First-principles data

formula & symmetry & system & measured & theory & remark & result \\
\hline
ordered Cs0.75Rb0.25F & Pm-3m & K substitutional on Rb, 1-in-4 replacement & - & HSEsol & - & theoretical max. energy gap near EF 7.083 eV; theoretical E_LUMO − E_HOMO 7.083 eV \\
alpha-silicon nitride & - & C_N (site 4 of 4), site fraction 1/16 & undoped Si3N4 (P31c): optical gap = 5.6 eV (powder, diffuse reflectance edge) & GGA-PBE & - & theoretical max. energy gap near EF 3.186 eV; theoretical E_LUMO − E_HOMO 1.122 eV \\
magnesium scandium sulfide (MgSc2S4) & I4_1/amd & Pb_Sc, site fraction 1/8 & undoped MgSc2S4 (Fd-3m): band gap = 3.0 eV (powder, 300 K, optical) & r2SCAN meta-GGA & - & theoretical max. energy gap near EF 0.940 eV; theoretical E_LUMO − E_HOMO 0.000 eV \\
MgZnO2 & Pmma & In_Zn, site fraction 1/8 & MgZnO2 (alloy, P63mc): band gap = 4.5 eV (film) & optB88-vdW & - & theoretical max. energy gap near EF 1.413 eV; theoretical E_LUMO − E_HOMO 0.000 eV \\
3R-LaCuO2 & - & - & - & RPBE & - & theoretical max. energy gap near EF 2.518 eV; theoretical E_LUMO − E_HOMO 2.518 eV \\
c-boron nitride & - & Si_B, site fraction 1/27 & undoped BN (zincblende, F-43m): band gap = 6.4 eV (300 K) & r2SCAN+rVV10 & - & theoretical max. energy gap near EF 4.693 eV; theoretical E_LUMO − E_HOMO 0.000 eV \\
Y3ScIn4Al4N12 & P3m1 & C_N (site 4 of 6), site fraction 1/12 & - & GGA-PBEsol & - & theoretical max. energy gap near EF 1.186 eV; theoretical E_LUMO − E_HOMO 0.000 eV \\
Mg4GeSiO8 & Ima2 & - & - & r2SCAN meta-GGA & - & theoretical max. energy gap near EF 4.098 eV; theoretical E_LUMO − E_HOMO 4.098 eV \\
In5AlN6 & R3 & - & - & HSE06 hybrid DFT & - & theoretical max. energy gap near EF 1.337 eV; theoretical E_LUMO − E_HOMO 1.337 eV \\
Ta3VO10 & Pm & F substituting for O (site 1 of 10), 10% F & - & PBE0 & doubtful & theoretical max. energy gap near EF 2.083 eV \\
InGaTe2 & P-6m2 & - & - & r2SCAN meta-GGA & - & theoretical max. energy gap near EF 0.512 eV; theoretical E_LUMO − E_HOMO 0.512 eV \\
zinc-blende SiGe & F-43m & - & Si0.5Ge0.5 (alloy, amorphous): optical gap = 1.43 eV (film, hydrogenated a-Si,Ge:H, about 50 at.% Ge, magnetron sputtered, Tauc plot) & GGA-PBE & - & theoretical max. energy gap near EF 0.564 eV; theoretical E_LUMO − E_HOMO 0.564 eV \\
wolframite-type manganese molybdate & - & In_Mn, site fraction 1/4 & - & HSE03 & not the ground state; doubtful & theoretical max. energy gap near EF 0.655 eV; theoretical E_LUMO − E_HOMO 0.342 eV; total spin moment per cell 14 Bohr magnetons; maximum spin magnetic moment on a single atom 4.445 Bohr magnetons \\
Sc3In2N5 & R-3m & - & - & GGA-PBEsol & - & theoretical max. energy gap near EF 1.124 eV; theoretical E_LUMO − E_HOMO 1.124 eV \\
BaC2N2S2 & C2/c & neutral N vacancy, 28-atom cell & - & HSE06@PBE & - & theoretical max. energy gap near EF 2.380 eV; theoretical E_LUMO − E_HOMO 1.395 eV; total spin moment per cell 1 Bohr magnetons; maximum spin magnetic moment on a single atom 0.200 Bohr magnetons \\
Li3BiS3 & R3c & Pb_Bi, 12.5% Pb doping & - & GGA-PBEsol & doubtful: the moment doesn't fit the electron count, so bands are partly filled on this k-mesh & theoretical max. energy gap near EF 2.071 eV; theoretical E_LUMO − E_HOMO 0.000 eV \\
cobalt blue (CoAl2O4) & - & Vac_Co⁰, calculated in a cell of 56 atoms & CoAl2O4 (Fd-3m): band gap = 3.9 eV (powder, nanostructure, diffuse reflectance) & GGA-PBEsol & - & theoretical max. energy gap near EF 0.684 eV; theoretical E_LUMO − E_HOMO 0.000 eV \\
silicon carbide (SiC) & I-4m2 & B_C, biaxial ε∥ = +1% on (001), doping level 1/16 & undoped SiC (phase not stated): band gap = 2.3 eV (298 K, one of two polymorphs) & DFT-LDA & - & theoretical max. energy gap near EF 0.936 eV; theoretical E_LUMO − E_HOMO 0.000 eV \\
BaZnAsF & P4/nmm & Vac_As⁰, calculated in a cell of 32 atoms & - & GGA-PBE & - & theoretical max. energy gap near EF 0.662 eV; theoretical E_LUMO − E_HOMO 0.000 eV \\
half-Heusler TiNiSi & - & - & - & rev-vdW-DF2 & - & theoretical max. energy gap near EF 0.815 eV; theoretical E_LUMO − E_HOMO 0.815 eV \\
Mo2Se3Te & P3m1 & - & Mo2Se3Te (alloy, P63/mmc): optical gap = 1.42 eV (1 layer, photoluminescence peak) & GGA-PBE & - & theoretical max. energy gap near EF 0.573 eV; theoretical E_LUMO − E_HOMO 0.573 eV \\
InGa3Se3S & P3m1 & - & - & DFT-LDA & - & theoretical max. energy gap near EF 0.594 eV; theoretical E_LUMO − E_HOMO 0.594 eV \\
PbSrHfTiO6 & Pmm2 & - & - & r2SCANh & - & theoretical max. energy gap near EF 3.585 eV; theoretical E_LUMO − E_HOMO 3.585 eV \\
Ge7Si5 & P3m1 & Al_Si (site 2 of 5), site fraction 1/15 & - & GGA-PBE & - & theoretical max. energy gap near EF 0.230 eV; theoretical E_LUMO − E_HOMO 0.000 eV \\
AgTePS & Cc & As_S (next to 2 P), 12.5% As doping & - & GGA-PBE & - & theoretical max. energy gap near EF 0.256 eV; theoretical E_LUMO − E_HOMO 0.000 eV \\
GeSb2Se2Te2 & - & Vac_Sb⁰ (next to 6 Te) in a sheet, calculated in a cell of 28 atoms & - & GGA-PBE & - & theoretical max. energy gap near EF 0.675 eV; theoretical E_LUMO − E_HOMO 0.000 eV \\
CdHgS2 & R3m & Vac_Cd⁰, calculated in a cell of 28 atoms & - & DFT-LDA & - & theoretical max. energy gap near EF 0.212 eV; theoretical E_LUMO − E_HOMO 0.000 eV \\
β-RuP4 & P-1 & - & band gap = 0.64 eV (h, triclinic, powder, 400 to 550 K, thermal gap, twice the resistivity activation energy, resistivity vs temperature) & HSE06@PBE & - & theoretical max. energy gap near EF 1.873 eV; theoretical E_LUMO − E_HOMO 1.873 eV \\
Ge4SSe2Te & Pm & - & - & r2SCAN+rVV10 & - & theoretical max. energy gap near EF 0.903 eV; theoretical E_LUMO − E_HOMO 0.903 eV \\
aluminum selenide (Al2Se3) & R3 & - & Al2Se3 (wurtzite, P63mc): band gap = 3.1 eV (298 K) & r2SCAN meta-GGA & - & theoretical max. energy gap near EF 1.579 eV; theoretical E_LUMO − E_HOMO 1.579 eV \\
Ge5Si7 & R3 & Sb_Ge (site 5 of 5), site fraction 1/10 & - & GGA-PBEsol & - & theoretical max. energy gap near EF 0.226 eV; theoretical E_LUMO − E_HOMO 0.000 eV \\
GeSi5N8 & Pm & Ge_N⁰ (site 6 of 8), calculated in a cell of 28 atoms & - & GGA-PBE & - & theoretical max. energy gap near EF 2.173 eV; theoretical E_LUMO − E_HOMO 0.000 eV \\